Calculated properties

Crystal  Symmetry  lab value  Theory  Lattice constant a [angstrom]  Lattice constant c [angstrom]
Li$_{3}$Al$_{2}$  R-3m  a = 4.482, c = 14.18 Å (powder X-ray diffraction)  SCAN  4.448  14.096